DFT results

Within r²SCAN, trigonal Sc3In5TaO14 (P321, #150) is found to have a volume of 13 Å³ per atom.
tetragonal MgIn2GeN4 (I-42m, #121) was studied in HSE, where its calculated band gap equals 1.9 eV.
Within r²SCAN, trigonal Ti2Fe4Al3 (P-3m1, #164) is found to have a bulk modulus of 153 GPa.
rhombohedral AlVO3 (R-3, #148) was studied in HSE, where its energy of formation equals -2.9 eV per atom.
Within r2SCAN+rVV10, Cd3TeS2 (Cc) is found to have a volume of 28 Å³ per atom.
Within diffusion Monte Carlo on cohesion (with LDA's fixed nodes, against r2SCAN), orthorhombic Cs3SbH2 (Pnma, #62) is found to have a correction by diffusion Monte Carlo to the cohesive energy of 0.07 eV per atom.
Within HSE, β-magnesium molybdate is found to have a calculated least direct gap of 5.23 eV. When it is measured, the band gap is 4.97 eV (single crystal, optical absorption edge).
Na2LiCu(CO3)(PO4) (P21/m) was studied in r2SCAN+U, where its net moment equals 0.0 μB per atom.